Calculated properties

ZrTiN2 in Pmmn, (100) surface, 9.3 Å film by GGA-PBE -> mean distance to the nearest neighbour 2.090 Å, distance between the film's outermost nuclei 7.833 Å, shortest distance between two atoms 1.980 Å
CoNiB2 in #11 by GGA-PBEsol -> density of states within about 0.2 eV of the Fermi level 0.465 states/eV per atom
Mg3ZnO4 in R-3m, (11-20) surface, 6.0 Å film by GGA-PBEsol -> surface energy 2.1 J/m2
MoWS2Se2 in #6, free-standing 2D crystal, 1 monolayer by PBE+D3(BJ) (remark: doubtful) -> ionization energy 5.9 eV
GaInSeTe in #156 by PBE+D3(BJ) (remark: doubtful: the gap is so narrow that the bands may be crossed or inverted) -> calculated band gap 0.1 eV
KCoMnAs2 in I-4m2, (100) surface, 5.7 Å film by PW91 -> work function 3.1 eV
SnGe in P63mc, neutral O interstitial, 36-atom cell by rSCAN -> density of states within about 0.4 eV of the Fermi level 0.042 states/eV per atom
Si (elemental silicon) in #217 by GGA-PBE -> calculated widest gap near the Fermi level 1.339 eV, calculated gap between filled and empty levels 1.339 eV; vs observed: Si (adamantine, Fd-3m): band gap = 1.12 eV (300 K)
HfCu2P2 in #164 by r²SCAN -> density of states within about 0.2 eV of the Fermi level 0.105 states/eV per atom
FeB-type manganese monoboride in #62, (001) surface, 6.2 Å slab by LDA -> density of states within about 0.2 eV of the Fermi level 0.845 states/eV per atom, spin polarisation near the Fermi level 28.63 %, largest spin moment on one atom 2.480 μB
In (indium metal) in #194, (0001) surface, 13.6 Å slab by PBEsol+SOC (remark: doubtful: it includes the strain energy of another functional's geometry) -> surface energy 0.5 J/m2; vs observed: In (I4/mmm): mean surface energy = 0.63 J/m² (generally measured just below the melting point)
Ti4CN3 in #65, neutral Ti vacancy (V_Ti) (next to 1 C and 5 N), pure-element reservoirs, 32-atom supercell by r²SCAN -> defect formation energy 4.1 eV
C40 TaSi2 in P6422 by GGA-PBE -> density of states within about 0.2 eV of the Fermi level 0.358 states/eV per atom
Ni2IrCoSi8 in #12 by GGA-PBE -> density of states within about 0.4 eV of the Fermi level 0.205 states/eV per atom
PbSi5C6 in P31m, (10-10) surface, 4.8 Å film by GGA-PBE -> electron affinity 5.2 eV
beta-AlGaO3 in C2/m, (100) surface, 5.9 Å film by HSE06@PBE -> calculated smallest direct gap 4.704 eV; vs observed: AlGaO3 (alloy, R-3c): band gap = 6.45 eV (film, XPS energy-loss onset)
Ga6AlScO12 in #1, neutral O vacancy (V_O) (site 11 of 12), cell size N_atoms = 40 by GGA-PBE -> mean outward shift of the defect site's first shell of neighbours -0.049 Å, largest shift of a host atom 0.390 Å
Pb2AuCu3Zr3 in #189 by optB88-vdW (remark: doubtful: the cell and its end members may not have kept one structure) -> energy of mixing from Zr3Cu4Pb2 and Zr3Au4Pb2 in the P-62m structure -25.29 meV/atom
Hf2Ti2CN3 in R3m, Zr substituting for Hf (next to 6 N), 25% Zr by SCAN -> density of states within about 0.4 eV of the Fermi level 0.329 states/eV per atom
BaPd2SbBi in #25, neutral native Bi interstitial (Bi_i), pure-element reservoirs, 30-atom supercell by GGA-PBEsol (remark: doubtful: it includes the strain energy of another functional's geometry) -> defect formation energy 1.4 eV
Zn2PI in P3m1, (11-20) surface, 8.1 Å film by GGA-PBEsol -> surface energy 0.3 J/m2
AlGa2P2Sb in #156, (11-20) surface, 4.1 Å slab by HSE03 -> electron affinity 3.5 eV
AlIn2Sb3 in #156, (11-20) surface, 6.7 Å slab by LDA -> mean distance to the nearest neighbour 2.708 Å, distance between the film's outermost nuclei 5.135 Å, shortest distance between two atoms 2.617 Å
Zn3MgCdO5 in #8 by PBE+D4 (remark: doubtful: it includes the strain energy of another functional's geometry) -> energy of mixing from CdZn4O5 and CdMg4O5 in the Cm structure -14.11 meV/atom